Simulation summary

- ordered W0.5Mo0.5VO5 in P-4, no. 81: mBJ largest local spin magnetic moment μ_spin 0.959 μB
- NiPS3 in C2/m, +4.5% shear strain between [100] and [010]: LDA largest local spin magnetic moment μ_spin 0.952 μB; vs lab value: unstrained NiPS3 (monoclinic layered honeycomb, C2/m): ordered moment 1.05 μB (for Ni, quoted from earlier experiment)
- FeSeO4 in Cmcm: HSE06 (remark: not the ground state) largest local spin magnetic moment μ_spin 1.873 μB
- Cs2FeS2O8 in R-3m: r2SCAN largest local spin magnetic moment μ_spin 3.710 μB
- Li2Mn6HgO12 in P-3, no. 147: r2SCAN largest local spin magnetic moment μ_spin 3.490 μB
- CoZnTe2 in P-4m2: PBEsol largest local spin magnetic moment μ_spin 1.604 μB
- CdCl2-type NiCl2 in R-3m, no. 166: r2SCAN+rVV10 largest local spin magnetic moment μ_spin 1.563 μB; vs lab value: ordered moment 2.11 μB (CdCl2 type, for Ni)
- CrSi in F-43m, no. 216: SCAN largest local spin magnetic moment μ_spin 2.571 μB
- MgV2F10 in C2/m, no. 12: PBE+U largest local spin magnetic moment μ_spin 0.980 μB
- Sc6Ni7Al16 in Fm-3m: PBE largest local spin magnetic moment μ_spin 0.000 μB
- RbCo2F7 in Cmmm, no. 65: r2SCAN largest local spin magnetic moment μ_spin 3.170 μB
- MoMg in Pm-3m, on the lattice of TiMg: PBEsol (remark: doubtful) largest local spin magnetic moment μ_spin 0.816 μB